Calculated properties

With PBE, we obtain for ilmenite-type NbLiO₃ a lattice constant a of 5.242 Å, a lattice constant c of 14.43 Å, a density of 4.291 g/cm³, a mean distance to the nearest neighbour of 1.947 Å and a shortest distance between two atoms of 1.893 Å. When it is measured, a = 5.212, c = 14.356 Å (powder, Powder X-ray Rietveld refinement). When NbLiO3 (trigonal 3m, R3c) is measured, the density is 4.64 g/cm³ (single crystal).
With PBE+D3(BJ), we obtain for a Ge dopant on an As site (Ge_As) in AlZr₂AsTe₂ (space group P4̄m2, no. 115) (25% Ge doping) a lattice constant a of 3.825 Å, a lattice constant c of 8.652 Å, a mean distance from the doped site to its 8 nearest neighbours of 2.782 Å and a change in volume per atom of -0.048 %.
With PBEsol, we obtain for SiGe (space group P3m1) a lattice constant a of 3.909 Å and a lattice constant c of 25.66 Å.
Calculations on ordered Al₂Hf₀.₅Ti₀.₅O₅ (space group Amm2, no. 38) with r2SCAN yield a lattice constant a of 9.919 Å, a lattice constant b of 3.611 Å and a lattice constant c of 9.432 Å.
Calculations on a Bi dopant on a Cd site (Bi_Cd) in thiogallate-type Al₂CdSe₄ (1/5 substitution) with r2SCAN yield a lattice constant a of 5.983 Å, a lattice constant c of 10.47 Å, a mean distance from the doped site to its 4 nearest neighbours of 2.888 Å and a change in volume per atom of 2.784 %.
Calculations on an Al dopant on a Zn site (Al_Zn) (site 2 of 3) in ordered Mg₀.₄Zn₀.₆O (space group Cm, no. 8) (11.1% Al doping) with PBEsol yield a lattice constant a of 10.67 Å, a lattice constant b of 3.238 Å, a lattice constant c of 7.900 Å, a mean distance from the doped site to its 4 nearest neighbours of 1.800 Å and a change in volume per atom of 0.039 %.
Calculations on a sheet of CdCl2 (under +0.8% of biaxial strain in its plane) with PBEsol yield a lattice constant a of 3.846 Å and a height between the outermost atoms of 2.842 Å.
With PBE+D3(BJ), we obtain for ordered W₀.₅Mo₀.₅S₂ (space group C2/m, no. 12) a lattice constant a of 24.79 Å, a lattice constant b of 3.151 Å, a lattice constant c of 5.459 Å, a density of 6.514 g/cm³, a mean distance to the nearest neighbour of 2.402 Å and a β of the conventional cell of 102.7 °.
With PBE, we obtain for a B dopant on a Si site (B_Si) (site 4 of 8) in 24R-SiC (space group R3m, no. 160) (4.17% B doping) a lattice constant a of 3.082 Å, a lattice constant c of 60.38 Å, a mean distance from the doped site to its 4 nearest neighbours of 1.756 Å and a change in volume per atom of -1.388 %.
Calculations on a Bi dopant on a Ge site (Bi_Ge) (site 10 of 11) in SnGe₁₁ (space group P3m1, no. 156) (1/44 substitution) with PBE yield a lattice constant a of 4.172 Å, a lattice constant c of 20.31 Å, a mean distance from the doped site to its 4 nearest neighbours of 2.752 Å and a change in volume per atom of 2.015 %.
Calculations on a P dopant on a S site (P_S) in pyrite FeS₂ (12.5% P doping) with PBEsol yield a lattice constant a of 5.361 Å, a mean distance from the doped site to its 4 nearest neighbours of 2.219 Å and a change in volume per atom of 1.141 %.
Calculations on an As dopant on a S site (As_S) (next to 3 Mo) in VMoS₄ (space group P6̄m2, no. 187) (6.25% As doping) with PBE+D3(BJ) yield a lattice constant a of 3.156 Å, a lattice constant c of 11.64 Å, a mean distance from the doped site to its 3 nearest neighbours of 2.544 Å and a change in volume per atom of -0.625 %.
With PBEsol, we obtain for MoN (space group I4/mmm, no. 139) a lattice constant a of 2.825 Å, a lattice constant c of 11.41 Å, a density of 8.020 g/cm³, a mean distance to the nearest neighbour of 2.063 Å and a shortest distance between two atoms of 2.063 Å. Experiment gives MoN (hexagonal) a density of 9.2 g/cm³ (298 K).
Calculations on In substituting for Sn (site 2 of 2) in Sn2Si3Ge5 (space group Cm) (1 in 6) with PBE yield a lattice constant a of 7.119 Å, a lattice constant b of 4.111 Å, a lattice constant c of 17.23 Å, a mean distance from the doped site to its 4 nearest neighbours of 2.648 Å and a change in volume per atom of -0.329 %.
With r2SCAN+D3(BJ), we obtain for Hf2TiS3Se3 (space group Cm) a lattice constant a of 18.81 Å, a lattice constant b of 3.620 Å, a lattice constant c of 5.992 Å, a density of 6.007 g/cm³, a mean distance to the nearest neighbour of 2.523 Å and a β of the conventional cell of 90.39 °.
With PBEsol, we obtain for 6R-CaSi2 (space group R-3m) a lattice constant a of 3.853 Å and a lattice constant c of 29.85 Å. Experiment gives CaSi2 (R-3m) a = 3.88, c = 30.4 Å (C12 (CaSi2 type), hexagonal axes).
With r2SCAN, we obtain for Ga₂YN₃ (space group P3m1, no. 156) a lattice constant a of 3.347 Å and a lattice constant c of 8.361 Å.
Calculations on In₃NPSb (space group P3m1, no. 156) with PBEsol yield a lattice constant a of 4.034 Å and a lattice constant c of 10.41 Å.
Calculations on simple cubic Ge (space group Pm3̄m, no. 221) with PBE yield a lattice constant a of 2.709 Å.
Calculations on a Ge dopant on a Ga site (Ge_Ga) (site 1 of 3) in ordered Ga₀.₇₅Al₀.₂₅As (space group Cm, no. 8) (1/12 substitution) with PBE yield a lattice constant a of 15.10 Å, a lattice constant b of 4.083 Å, a lattice constant c of 7.067 Å, a mean distance from the doped site to its 4 nearest neighbours of 2.537 Å and a change in volume per atom of 0.739 %.
Calculations on Si₃GeSn₂ (space group Imm2, no. 44) with PBE yield a lattice constant a of 4.126 Å, a lattice constant b of 4.172 Å and a lattice constant c of 17.86 Å.
With rVV10, we obtain for PdTaNbSe6 (space group Cm) a lattice constant a of 12.67 Å, a lattice constant b of 3.427 Å and a lattice constant c of 10.65 Å.
Calculations on CdSe (space group P4/nmm) with PBE+D3(BJ) yield a lattice constant a of 4.640 Å, a lattice constant c of 4.504 Å, a density of 6.554 g/cm³, a mean distance to the nearest neighbour of 2.730 Å and a mean distance from Cd to its 4 nearest neighbours of 2.730 Å. As measured, CdSe (P63mc) has a density of 5.74 g/cm³ (300 K).
Calculations on ordered Mg₀.₅Zn₀.₅O (space group Cm, no. 8) (+3% biaxial strain in the (112̄0) plane) with PBEsol yield a lattice constant a of 5.828 Å, a lattice constant b of 3.174 Å and a lattice constant c of 5.284 Å.